Simulation summary

BaAuSn2Ge in I4mm | r2SCAN meta-GGA | volume: 26.4 Å3/atom
monoclinic SnCdS in P21/m | PET-OMat-S (machine-learned potential) (remark: doubtful: the cells may differ in a second way, such as a distortion that only some of them made, so their differences needn't come from the stated change) | volume: 27.3 Å3/atom
orthorhombic Ru2Ti in Cmcm | MACE-MPA-0 (machine-learned potential) | volume: 14.2 Å3/atom
Ba2H2BrCl3 in Pm | GGA-PBEsol | volume: 24.9 Å3/atom
tetragonal ScZr3Sb2 in P-4m2 | HSE06 hybrid DFT | volume: 22.3 Å3/atom
tetragonal CdPd5Se in P4/mmm | PET-MAD-S 1.6 (machine-learned potential) | volume: 16.4 Å3/atom
rhombohedral TiCl3 in R-3, at a pressure of 3 GPa | rVV10 | volume: 20.8 Å3/atom; vs lab value: TiCl3 (R-3) at ambient pressure: volume = 24.04 Å³/atom (diffraction)
HgSnSe in P3m1 | r2SCAN+SOC | volume: 28.2 Å3/atom